First-principles data

Task: estimate the hybrid DFT (HSE06) result for a neutral oxygen vacancy (VO) (next to 1 Mo) in MoO3 in Pnna, orthorhombic (32-atom supercell).
Answer: computed largest Eg near the Fermi energy 2.306 eV and computed E_LUMO − E_HOMO 0.000 eV
In the lab, undoped MoO3 (α, orthorhombic) shows a band gap of 3.0 eV (bulk, approximate value).

Task: estimate the hybrid DFT (HSE06) result for a neutral native fluorine interstitial (F_i) in CaAgF4 in C2/c, monoclinic (24-atom supercell).
Answer: computed largest Eg near the Fermi energy 3.099 eV, computed E_LUMO − E_HOMO 0.880 eV, total spin magnetic moment of the cell 1 μB and largest on-site spin moment 0.641 μB

Q: What does hybrid DFT (HSE06) give for a neutral oxygen vacancy (VO) (site 3 of 4) in monazite-type PbSeO4 (24-atom supercell)?
A: The computed largest Eg near the Fermi energy is 4.435 eV and the computed E_LUMO − E_HOMO is 4.435 eV.
In experiments on undoped PbSeO4 (P21/c), the band gap is 4.3 eV (powder, diffuse reflectance).

Q: What does LAK give for a substitutional antimony impurity at the germanium site (SbGe) in HfGe2SiO8 in C2/m, monoclinic (1 in every 4 substituted)?
A: The computed largest Eg near the Fermi energy is 2.302 eV and the computed E_LUMO − E_HOMO is 0.000 eV.

Q: What does hybrid DFT (HSE06) give for a substitutional silver impurity at the copper site (AgCu) (site 2 of 3) in γ-CuMoO4 (1 in every 6 substituted) (remark: doubtful)?
A: The computed largest Eg near the Fermi energy is 1.879 eV, the computed E_LUMO − E_HOMO is 1.879 eV, the total spin magnetic moment of the cell is 2 μB and the largest on-site spin moment is 0.758 μB.

Task: estimate the hybrid DFT (HSE06) result for a substitutional chlorine impurity at the oxygen site (ClO) (4-fold site) in La4Zr3O12 in R-3, rhombohedral (1 in every 24 substituted).
Answer: computed largest Eg near the Fermi energy 4.968 eV, computed E_LUMO − E_HOMO 0.000 eV, total spin magnetic moment of the cell 1 μB and largest on-site spin moment 0.141 μB

Q: What does GW (G₀W₀@r2SCAN) give for ZnO?
A: The computed largest Eg near the Fermi energy is 2.432 eV and the computed E_LUMO − E_HOMO is 2.432 eV.
When it is measured, the band gap is 3.2 eV (bulk).

Q: What does r2SCANh give for Br substituting for Cl in AcSCl in F-43m (1 in 16)?
A: The computed largest Eg near the Fermi energy is 4.625 eV and the computed E_LUMO − E_HOMO is 4.625 eV.

Task: estimate the HSE12s result for a neutral oxygen interstitial defect (O_i) in hexagonal LaBr3 (24-atom supercell).
Answer: computed largest Eg near the Fermi energy 4.177 eV and computed E_LUMO − E_HOMO 4.177 eV
Experimentally, undoped LaBr3 (P63/m) has a band gap of 5.9 eV.

Q: What does hybrid DFT (HSE06) give for a neutral Mo-on-W antisite (site 1 of 2) in W2MoTe6 in P3m1 (36-atom cell)?
A: The computed largest Eg near the Fermi energy is 1.238 eV and the computed E_LUMO − E_HOMO is 1.238 eV.

Q: What does hybrid DFT (HSE06) give for a neutral oxygen vacancy (VO) (next to 1 U) in a sheet of UB2O6 (27-atom supercell) (remark: doubtful)?
A: The computed largest Eg near the Fermi energy is 2.315 eV and the total spin magnetic moment of the cell is 2 μB.

Q: What does HLE17 give for Mg6PSe5 in R3m (far pair)?
A: The computed largest Eg near the Fermi energy is 2.865 eV and the computed E_LUMO − E_HOMO is 0.000 eV.

Q: What does hybrid DFT (HSE06) give for InGa2Al3P6 in P-4m2, tetragonal?
A: The computed largest Eg near the Fermi energy is 2.248 eV and the computed E_LUMO − E_HOMO is 2.248 eV.

Task: estimate the DFT-PBEsol result for a substitutional chlorine impurity at the oxygen site (ClO) (site 2 of 3) in ZnTa2O6 in Imm2, orthorhombic (1 in every 24 substituted).
Answer: computed largest Eg near the Fermi energy 2.906 eV and computed E_LUMO − E_HOMO 0.000 eV
Measurements on undoped ZnTa2O6 (Pbcn) find a band gap of 4.36 eV.

Q: What does hybrid DFT (HSE06) give for a substitutional gallium impurity at the mercury site (GaHg) (site 2 of 3) in Hg3Zn3Se2Te4 in Pmm2, orthorhombic (1 in every 6 substituted)?
A: The computed largest Eg near the Fermi energy is 0.444 eV and the computed E_LUMO − E_HOMO is 0.000 eV.

Task: estimate the hybrid DFT (HSE06) result for a neutral indium antisite on the gallium site (InGa) (site 1 of 2) in InGa3Al2N6 in P2, monoclinic (24-atom supercell).
Answer: computed largest Eg near the Fermi energy 2.895 eV and computed E_LUMO − E_HOMO 2.895 eV

Task: estimate the HSEsol result for a substitutional calcium impurity at the barium site (CaBa) (14-fold site) in BaGe2P2 in P42mc, tetragonal (1 in every 8 substituted).
Answer: computed largest Eg near the Fermi energy 1.073 eV and computed E_LUMO − E_HOMO 1.073 eV

Q: What does r2SCAN0 give for a substitutional copper impurity at the zinc site (CuZn) in K4ZnSb2 in R-3m, rhombohedral (1 in every 4 substituted) (remark: doubtful: differences from other cells or methods may come from unequal k-meshes, smearings or other settings)?
A: The computed largest Eg near the Fermi energy is 1.234 eV and the computed E_LUMO − E_HOMO is 1.234 eV.

Q: What does hybrid DFT (HSE06) give for In4GaB2As7 in Imm2, orthorhombic?
A: The computed largest Eg near the Fermi energy is 0.431 eV and the computed E_LUMO − E_HOMO is 0.431 eV.

Q: What does HSE06+D3(BJ) give for 3R-InSe?
A: The computed largest Eg near the Fermi energy is 1.138 eV and the computed E_LUMO − E_HOMO is 1.138 eV.
Experiment gives it a band gap of 1.32 eV (rhombohedral, indirect).

Q: What does GFN1-xTB (tight binding) give for a substitutional phosphorus impurity at the silicon site (PSi) (site 3 of 8) in GeSi7 in P-4m2, tetragonal (with 3.57% phosphorus)?
A: The computed largest Eg near the Fermi energy is 0.218 eV and the computed E_LUMO − E_HOMO is 0.000 eV.

Q: What does GW (G₀W₀@r2SCAN) give for a substitutional barium impurity at the calcium site (BaCa) in orthorhombic CaTiO3 (1 in every 8 substituted)?
A: The computed largest Eg near the Fermi energy is 4.048 eV and the computed E_LUMO − E_HOMO is 4.048 eV.
When undoped CaTiO3 (orthorhombic perovskite, Pnma) is measured, the band gap is 3.46 eV.

Q: What does MVS give for a substitutional antimony impurity at the phosphorus site (SbP) in Zn2PN3 in Cmc21, orthorhombic (with 12.5% antimony)?
A: The computed largest Eg near the Fermi energy is 2.879 eV and the computed E_LUMO − E_HOMO is 2.879 eV.
In experiments on undoped Zn2PN3 (Cmc21), the band gap is 4.2 eV (powder, N K-edge X-ray emission and absorption spectroscopy).

Task: estimate the DFT (r2SCAN) result for a substitutional silicon impurity at the germanium site (SiGe) in HfGeO4 in C2/c, monoclinic (1 in every 4 substituted).
Answer: computed largest Eg near the Fermi energy 5.003 eV and computed E_LUMO − E_HOMO 5.003 eV

Task: estimate the DFT (LDA) result for a substitutional phosphorus impurity at the oxygen site (PO) in cubic BaZrO3 in Pm-3m, cubic (with 16.7% phosphorus).
Answer: computed largest Eg near the Fermi energy 0.635 eV and computed E_LUMO − E_HOMO 0.000 eV
When undoped BaZrO3 (Pm-3m) is measured, the band gap is 5.1 eV (powder, UV-vis diffuse reflectance).

Task: estimate the hybrid DFT (HSE06) result for La2Cl5At in Pm, monoclinic.
Answer: computed largest Eg near the Fermi energy 4.187 eV and computed E_LUMO − E_HOMO 4.187 eV

Task: estimate the hybrid DFT (HSE06) result for a substitutional phosphorus impurity at the sulfur site (PS) (3-fold site) in NaH2S2O4 in C2, monoclinic (1 in every 8 substituted).
Answer: computed largest Eg near the Fermi energy 3.152 eV, computed E_LUMO − E_HOMO 1.833 eV, total spin magnetic moment of the cell 1 μB and largest on-site spin moment 0.289 μB

Q: What does HSE06+D3(BJ) give for Ag2BC11F10 in Cm (middle pair)?
A: The computed largest Eg near the Fermi energy is 1.540 eV, the computed E_LUMO − E_HOMO is 1.209 eV, the total spin magnetic moment of the cell is 2 μB and the largest on-site spin moment is 0.206 μB.

Task: estimate the DD-r2SCANH result for a neutral O vacancy (next to 2 Si) in HfGeSi2O8 in Immm (36-atom cell).
Answer: computed largest Eg near the Fermi energy 3.027 eV and computed E_LUMO − E_HOMO 3.027 eV

Task: estimate the hybrid DFT (HSE06) result for a neutral O vacancy (next to 1 Ge, 1 Ti and 1 Zr) in Zr2TiGeO8 in C2/m (36-atom cell).
Answer: computed largest Eg near the Fermi energy 2.275 eV and computed E_LUMO − E_HOMO 2.275 eV

Q: What does hybrid DFT (HSE06) give for a substitutional phosphorus impurity at the sulfur site (PS) in Cu2GeS2Te in Imm2, orthorhombic (1 in every 10 substituted)?
A: The computed largest Eg near the Fermi energy is 0.864 eV and the computed E_LUMO − E_HOMO is 0.000 eV.

Q: What does hybrid DFT (HSE06) give for a neutral In vacancy (site 5 of 5) in In5Al3PSb7 in Pm (32-atom cell)?
A: The computed largest Eg near the Fermi energy is 0.306 eV and the computed E_LUMO − E_HOMO is 0.000 eV.